First-principles data

At the SCAN+rVV10 level, orthorhombic Ba3 O1 [Cmme] shows a mean atomic volume of 54 Å^3/atom.

At the PBEsol level, orthorhombic Au1 Ga4 Pd1 Ti2 [Amm2] shows an E$_{form}$ of -0.4 eV atom⁻¹.

According to PBEsol, orthorhombic hafnium germanate [Cmmm] has a median optical transition energy E$_{med}$ of 8.891 eV, a hole effective mass (harmonic mean over directions) of 1.648 m_0, a modulus of rigidity (Hill average) of 115.8 GPa, an isotropic Young's modulus in the Voigt–Reuss–Hill (VRH) scheme of 297.1 GPa and a ν$_H$ of 0.283.

According to PET-OMat-S (machine-learned potential), tetragonal Mg1 Pb4 S3 Se2 [I4mm] has a min. optical phonon freq. at Γ (imag. as negative) of -59.07 1/cm.

At the PBEsol+D3(BJ) level, NaAlSe2 [P-3m1] shows a second-order elastic constant C$_{13}$ of 21.15 GPa, a second-order elastic constant C$_{33}$ of 94.76 GPa, a second-order elastic constant C$_{44}$ of 28.75 GPa, a ν$_H$ of 0.231, an isotropic aggregate V$_P$ of 4.888 km/s and a shear sound speed (polycrystalline) of 2.891 km/s.

At the PBEsol level, tetragonal O6 Pb2 Sc1 Ta1 [I4/m] shows a conduction-band effective mass of 0.29 m_0.

When unstrained TbTe (Fm-3m) is measured, the volume is 28.40 Å³/atom (diffraction). According to MACE-MPA-0 (machine-learned potential), rock-salt terbium monotelluride (+1% biaxial strain in the (110) plane) has a mean atomic volume of 30 Å^3/atom.

According to r²SCAN, monoclinic Al1 Ga1 In1 Ir2 Pd1 Ta3 [Pm] (-0.75% uniaxial strain along [001]) has a calculated E$_{gap}$ of 0.0 eV.

When unstrained ScCuO2 (R-3m) is measured, the volume is 12.75 Å³/atom (diffraction). At the PBEsol+U level, delafossite ScCuO$_2$ [R-3m] (+3% biaxial strain in the (0001) plane) shows a mean atomic volume of 13 Å^3/atom.

According to HSE06, C26H18N4Ni [Cmc21] has a calculated smallest direct gap of 2.247 eV.

According to MACE-MPA-0 (machine-learned potential), orthorhombic Bi1 Sc4 Te3 [Pmmm] has a modulus of rigidity (Hill average) of 28.73 GPa, an isotropic Young's modulus in the Voigt–Reuss–Hill (VRH) scheme of 73.89 GPa, a ν$_H$ of 0.286, an isotropic aggregate V$_P$ of 3.951 km/s, a shear sound speed (polycrystalline) of 2.163 km/s and a θ$_D$ from the mean sound velocity of 242.1 K.

At the r²SCAN+D3(BJ) level, trigonal Nb1 Se8 Sn2 Ti1 [P3m1] shows a volumetric mass density of 5.786 g/cm3, an avg. NN distance r$_{NN}$ of 2.640 angstrom, a lattice constant a of 3.682 angstrom, a lattice parameter c of 24.69 angstrom and a mean bond length between the Se site and its 3 nearest neighbours of 2.641 angstrom.